Simulation summary

Task: estimate the DFT (PBEsol) result for AuAg₂Sb₂ (Aea2, no. 41).
Answer: E_form 0.12 eV per atom

Q: What does PET-OMat-S (machine-learned potential) give for BaMnSb2 (I4/mmm) (+0.5% biaxial strain in the (001) plane)?
A: The volume is 30.7 Å^3/atom.
Measurements on unstrained BaMnSb2 (I4/mmm) find a volume of 31.22 Å³/atom (diffraction).

Q: What does DFT (PBEsol) give for ScGaAl2N4 (Pm) (+0.75% uniaxial strain along [010])?
A: The volume is 11.6 Å^3/atom.

Task: estimate the DFT (PBE) result for RuCo₅ (P3̄m1, no. 164) (-3.6% (0001) biaxial strain, out-of-plane dimension fixed).
Answer: computed bandgap energy 0.00 eV

Task: estimate the PW91 result for KNaMnF₄ (I4mm, no. 107).
Answer: magnetic moment 0.00 μB per atom

Task: estimate the HSE06@PBE result for Ga2B3P5 (Imm2) (-1.2% uniaxial strain along [001]).
Answer: computed minimum vertical band gap 1.409 eV

Q: What does DFT (PBEsol) give for SbNbO₄ (Pna2₁, no. 33) (+1% (001) biaxial strain, out-of-plane dimension fixed)?
A: The frequency of the lowest Γ-point optical mode (negative values denote imaginary frequencies) is 38.11 cm⁻¹, the direction-averaged optical dielectric constant is 6.216 and the n∞ (orientational average) is 2.493.
When unstrained SbNbO4 (stibiocolumbite, Pna21) is measured, the refractive index is 2.3977 (single crystal, at 589 nm, least principal value).

Q: What does DFT (PBE) give for ordered HTa₀.₅Nb₀.₅O₃ (R3̄, no. 148)?
A: The computed bandgap energy is 2.13 eV.

Task: estimate the DFT-LDA result for ordered Cd₀.₅Zn₀.₅Te (P3m1, no. 156) (remark: without LO-TO splitting).
Answer: highest Γ-point phonon frequency 186 cm⁻¹

Q: What does DFT (PBE) give for MoPb2 (P6222) (remark: doubtful)?
A: The G_Hill is 39.29 GPa, the polycrystalline Young's modulus (Hill) is 102.9 GPa, the second-order elastic constant C11 is 125.8 GPa, the second-order elastic constant C12 is 56.54 GPa, the second-order elastic constant C13 is 67.95 GPa and the second-order elastic constant C33 is 190.3 GPa.

Q: What does DFT (PBEsol) give for YScAl₂N₄ (Pmm2, no. 25)?
A: The unit cell dimension a is 3.058 Å, the lattice parameter b is 4.542 Å, the cell length c is 6.141 Å, the crystallographic density Dx is 4.747 g/cm^3 and the ⟨dNN⟩ is 2.099 Å.

Q: What does PET-OMat-S (machine-learned potential) give for ZnGeN2 (R3m) (remark: without LO-TO splitting)?
A: The highest Γ-point phonon frequency is 734 cm⁻¹.
Measurements on ZnGeN2 (Pna21) find a highest zone-centre phonon of 785.9 cm⁻¹ (single crystal, polarized micro-Raman).

Q: What does r2SCAN+D3(BJ) give for W2Re2Se7Te (Pm)?
A: The crystallographic density Dx is 9.393 g/cm^3, the ⟨dNN⟩ is 2.531 Å, the unit cell dimension a is 5.774 Å, the lattice parameter b is 3.278 Å, the cell length c is 13.27 Å and the interaxial angle β in the conventional cell is 90.27 degrees.

Task: estimate the HSE06@PBE result for ordered Ge₀.₅Sn₀.₂₅Si₀.₂₅O₂ (P1, no. 1) (under biaxial strain of -1.5% in the (001) plane).
Answer: computed bandgap energy 5.15 eV

Task: estimate the DFT (r2SCAN) result for PdAu₂Sn (P3m1, no. 156) (8 GPa) (remark: doubtful).
Answer: ⟨vF⟩ 7.588 10⁵ m/s

Task: estimate the DFT (PBE) result for MgGeN2 (R-3m).
Answer: direction-averaged optical dielectric constant 6.123, n∞ (orientational average) 2.474 and refractive index difference ne − no -0.197

Task: estimate the rev-vdW-DF2 result for Sc₃InAl₂N₆ (C2, no. 5) (-2% axial strain in the [001] direction).
Answer: harmonic mean of the directional hole effective masses 0.524 m0

Task: estimate the DFT-LDA result for PbHfS₃ (Pm3̄m, no. 221).
Answer: volume 23.0 Å^3/atom
Experiment gives PbHfS3 (Pnma) a volume of 23.40 Å³/atom (diffraction).

Q: What does DFT (r2SCAN) give for Zr3Ge3N8 (C2) (+1% biaxial strain in the (100) plane, other dimensions held)?
A: The average electron effective mass is 0.76 m0.

Task: estimate the MACE-MPA-0 (machine-learned potential) result for Si₂Bi₃PO₁₄ (P1, no. 1).
Answer: G_Hill 29.68 GPa, polycrystalline Young's modulus (Hill) 71.87 GPa, Hill-averaged Poisson ratio 0.211, longitudinal sound velocity vl (polycrystalline) 3.774 km s⁻¹, vt (polycrystal) 2.285 km s⁻¹ and ΘD (elastic) 314.2 K

Task: estimate the optB86b-vdW result for Au2PbS3 (Cc) (+1% uniaxial strain along [010]).
Answer: harmonic mean of the directional hole effective masses 0.383 m0

Q: What does WC give for rock-salt VH (Fm3̄m, no. 225)?
A: The E_form is -0.23 eV per atom.

Q: What does DFT (PBE) give for NbZr₃O₈ (Pmm2, no. 25) (remark: doubtful)?
A: The near-Fermi-level density of states (DOS, window half-width ≈ 0.4 eV) is 0.303 states/eV per atom.

Task: estimate the DFT (PBE) result for Mg₆SnZnSe₈ (C2/m, no. 12) (under biaxial strain of -1% in the (001) plane).
Answer: ΔE vs. the undeformed cell 1.640 meV per atom and mean in-plane stress (negative in compression) -1.211 GPa

Q: What does DFT (PBEsol) give for Hf2ZrS6 (Immm)?
A: The volume is 19.5 Å^3/atom.

Task: estimate the MACE-MPA-0 (machine-learned potential) result for KLaTi₂O₆ (Amm2, no. 38) (+3% axial strain in the [100] direction).
Answer: volume 12.4 Å^3/atom

Task: estimate the PET-OMAD-S (machine-learned potential) result for a 2D form of PbCl₂ (+1% uniaxial strain along the shortest lattice vector, other dimensions fixed).
Answer: ΔE vs. the undeformed cell 0.242 meV per atom and 2D uniaxial stress σ (positive in tension) 0.147 N/m

Task: estimate the WC result for SrCaAsBr (P4/mmm).
Answer: E_form -1.67 eV per atom

Q: What does PET-OMat-S (machine-learned potential) give for SnCSi₆ (R3m, no. 160) (under biaxial strain of +1% in the (0001) plane)?
A: The volume is 19.3 Å^3/atom.

Q: What does PW91 give for rhombohedral KNbO₃ (R3m, no. 160) (6 GPa) (remark: without LO-TO splitting)?
A: The highest Γ-point phonon frequency is 568 cm⁻¹.
In the lab, KNbO3 (R3m) at ambient pressure shows a highest zone-centre phonon of 600 cm⁻¹ (A1(TO) frequency).

Q: What does BLYP give for Sc₂BN₃ (P6₃mc, no. 186)?
A: The average electron effective mass is 0.34 m0.

Task: estimate the HSEsol result for Mn₄O₃S₃ (R32, no. 155) (under biaxial strain of +3% in the (0001) plane).
Answer: magnetic moment 0.00 μB per atom